First-principles data

## YCo₂BSi in I4mm
DFT-r2SCAN results
phonon resistivity ρ_ph perpendicular to c at T = 300 K: 22.47 uOhm cm
c-axis electron-phonon resistivity at 300 K: 9.343 uOhm cm
λ_e-ph: 0.287
electronic mean free path ℓ at 300 K: 8.405 nm

## normal spinel Mg2TiO4 in Fd-3m
DFT-PBEsol results
V/N: 10.5 Å3/atom

## B2 ruthenium aluminide in Pm-3m, uniaxial [001] strain of -3.6%
DFT-PBEsol results
resistivity ρ at 300 K: 6.3 uOhm cm
experiment: unstrained RuAl (Pm-3m): resistivity 14.3 μΩ cm (polycrystal, 300 K, van der Pauw)

## ScAgTe₂ in P-3m1
PBE0 results
calculated band gap: 1.54 eV

## AgInGe₂O₆ in R3
r2SCAN+rVV10 results
calculated band gap: 0.00 eV

## TiBC in P6₃/mmc
DFT-PBEsol results
remark: without LO-TO splitting
top zone-centre optical mode: 962 cm-1

## TeP2O6F2 in P-3
SevenNet-0+D3(BJ) (machine-learned potential) results
G_VRH: 7.96 GPa
Hill Young's modulus E_H: 19.71 GPa
elastic stiffness coefficient c11: 32.96 GPa
elastic stiffness coefficient c12: 4.56 GPa
elastic stiffness coefficient c13: 8.42 GPa
elastic stiffness coefficient c33: 12.89 GPa

## Rb₂AgAlBr₆ in Fm-3m
DFT-r2SCAN results
calculated lowest direct band-gap energy E_dir: 1.820 eV

## TaZr₂TiN₄ in Pmm2
DFT-r2SCAN results
formation enthalpy: -1.69 eV/atom

## rock-salt scandium monosulfide in Fm-3m, uniaxial [110] strain of +1.2%
r2SCAN-L results
near-Fermi-level density of states (DOS, window half-width ≈ 0.2 eV): 0.549 states/eV per atom
mean magnitude of the group velocity on the Fermi surface: 6.984 10⁵ m/s
E_strained − E_unstrained: 0.927 meV per atom
σ (uniaxial, tension positive): 1.429 GPa

## ordered HgTeSe₁.₅S₀.₅ in Cm, biaxial ε_∥ = -1.5%, (001) plane
rVV10 results
V/N: 27.5 Å3/atom

## Pd₅Pt₃Si₄ in I-42m
TPSS results
V/N: 15.4 Å3/atom

## Ca₂AuO₂Br in R-3m, biaxial ε_∥ = -1.5%, (0001) plane
DFT-r2SCAN results
static dielectric constant ε_0: 8.4

## LiZn2GaS4 in I-42m
r2SCAN0 results
V/N: 19.6 Å3/atom

## NaRhS₂ in P-3m1
TASK results
remark: doubtful
conduction-band effective mass: 0.49 m_0

## Ta₂CB in P-3m1, using the Ta₂CN cell parameters
DFT (LDA) results
near-Fermi-level density of states (DOS, window half-width ≈ 0.2 eV): 0.752 states/eV per atom